Simulation summary

Formula; Symmetry; System; Functional; Remark; Result; lab value
Pd3Te4; #227; substitutional sulfur on the tellurium site, 12.5% S-doped; r2SCAN meta-GGA; -; "lattice parameter a 11.10 Å; mean dopant-site bond length (CN = 4) 2.472 Å; relative change in mean atomic volume -4.039 %"; -
InB4Sb5; Cm; Ge substituting for B (site 2 of 2), 1 in 12; DFT (PBEsol); -; near-Fermi-level density of states (DOS, window half-width ≈ 0.4 eV) 0.183 states/eV per atom; -
Ca3Ir2Si4; C2/m; neutral Ir-on-Ca antisite (15-fold site), 27-atom cell, from the pure elements; DFT-LDA; doubtful: it includes the strain energy of another functional's geometry; E_form 2.82 eV; -
Li2CaBr4; C2/m; -; LAK; doubtful: it includes the strain energy of another functional's geometry; formation energy from the elements -2.10 eV/atom; -
Ta2Ni2GeSi; Pmc21; (010) surface, 7.1 Å film; SevenNet-0 (machine-learned potential); -; E_surf 1.96 J m⁻²; -
wolframite-type scandium orthoniobate; -; substitutional iridium on the niobium site, substitution level 1/4; HSE06 hybrid DFT; -; "lattice parameter a 4.783 Å; b-axis lattice constant 5.653 Å; cell length c 5.100 Å; mean dopant-site bond length (CN = 6) 1.960 Å; relative change in mean atomic volume -0.604 %"; -
NbPt2; #139; (1 1 0) face, 7.2 Å thick layer; DFT (PBEsol); -; near-Fermi-level density of states (DOS, window half-width ≈ 0.2 eV) 0.622 states/eV per atom; -
Ti2ZnN; P63/mmc; Sb substituting for Zn, 1 in 8; DFT-LDA; -; near-Fermi-level density of states (DOS, window half-width ≈ 0.4 eV) 0.495 states/eV per atom; -
Mo2Si6Ta; #21; neutral vacant silicon site (next to 2 Mo, 5 Si and 3 Ta), 36-atom supercell, referenced to the pure elements; r2SCAN meta-GGA; -; E_form 1.87 eV; -
Au4PtY5; #123; (1 1 0) face, 10.0 Å thick layer; r2SCAN+SOC; -; near-Fermi-level density of states (DOS, window half-width ≈ 0.2 eV) 0.746 states/eV per atom; -
BaH6MgSr; #156; -; r2SCAN meta-GGA; -; computed bandgap energy 3.44 eV; -
ordered Cd0.5Hg0.5C2N2S2; #1; neutral vacant nitrogen site, 28-atom supercell; DFT (PBEsol); doubtful: it relaxed to a cell whose proportions differ from the given one's by over 8%; "computed largest energy gap near the Fermi level 1.302 eV; computed highest occupied to lowest unoccupied eigenvalue gap 0.413 eV"; undoped Cd0.5Hg0.5C2N2S2 (I-4): band gap 3.27 eV
Ag6AuPd; #187; neutral vacant silver site (site 2 of 2), 24-atom supercell; AM05; -; near-Fermi-level density of states (DOS, window half-width ≈ 0.4 eV) 0.294 states/eV per atom; -
K3Na3Nb8P5O35; R32; N substituting for O (site 6 of 7), 1 in 35; DFT (PBEsol); -; "lattice parameter a 9.001 Å; cell length c 30.44 Å; average distance from the dopant atom to the nearest neighboring atom 1.607 Å; relative change in mean atomic volume 0.209 %"; -
BBa2Ge2Ir2; #12; (0 1 0) face, 10.7 Å thick layer; r2SCAN meta-GGA; -; near-Fermi-level density of states (DOS, window half-width ≈ 0.2 eV) 0.419 states/eV per atom; -
AuBi; -; (001) film, about 12 Å thick; optB88-vdW; -; near-Fermi-level density of states (DOS, window half-width ≈ 0.2 eV) 0.475 states/eV per atom; -
Ba2O5W; #62; substitutional scandium on the tungsten site, substitution level 1/4; r2SCAN meta-GGA; -; "total spin moment ms of the cell 3 μB; maximum spin magnetic moment on a single atom 0.861 μB"; -
Ac2CoO6Sn; #12; neutral vacant oxygen site (5-fold site), 30-atom supercell; DFT (PBEsol); "not the ground state; doubtful"; computed largest energy gap near the Fermi level 0.326 eV; -
Cd2SeTe; Pmc21; S substituting for Se, 1 in 8; HISS; -; "computed largest energy gap near the Fermi level 1.787 eV; computed highest occupied to lowest unoccupied eigenvalue gap 1.787 eV"; -
In6GaPAs6; P1; neutral Ga-on-As antisite (site 3 of 6), 42-atom cell, from the pure elements; r2SCAN meta-GGA; doubtful; E_form 2.13 eV; -
AcScO3; R-3c; neutral Ac vacancy, 40-atom cell, from the pure elements; r2SCAN+D3(BJ)-ATM; -; E_form 13.52 eV; -
B5GaN6; #189; -; PET-OMat-S (machine-learned potential); doubtful: it includes the strain energy of another functional's geometry; energy of mixing ΔE_mix (reference states: BN and GaN, both in space group P-6m2) 153.6 meV per atom; -
Hf8AlGa3N4; R-3m; -; DFT (PBEsol); -; formation energy from the elements -1.21 eV/atom; -
HfPdAgIn; F-43m; -; r2SCAN meta-GGA; -; lattice parameter a 6.626 Å; -
anatase titanium(IV) oxide; #141; (1 0 1) face, 7.0 Å thick layer; r2SCAN+D3(BJ)-ATM; -; E_surf 0.74 J m⁻²; TiO2 (anatase, I41/amd): mean surface energy 0.7 J/m²
Pb6S5Te; #10; substitutional selenium on the tellurium site, substitution level 1/4; WC; doubtful: it includes the strain energy of another functional's geometry; substitution energy E_sub -0.61 eV; -
InSnTi; #11; -; PBEsol+DMFT; -; computed bandgap energy 0.00 eV; -
C2MoTaV; #160; (11-20) face, 4.5 Å thick layer; N12; -; near-Fermi-level density of states (DOS, window half-width ≈ 0.2 eV) 0.673 states/eV per atom; -
HfSe4Te; -; substitutional chlorine on the selenium site (next to 2 Hf and 1 Te) in a sheet, substitution level 1/24; AM05; doubtful: it includes the strain energy of another functional's geometry; substitution energy E_sub -0.21 eV; -
BeFeSi; #107; -; PBEsol+DMFT; -; computed bandgap energy 0.22 eV; -
Co2Pd3; #166; -; N12; -; magnetization M 0.85 Bohr magnetons per atom; -
MgTi5; #187; (11-20) face, 7.3 Å thick layer; r2SCAN+rVV10; -; electron work function 3.45 eV; -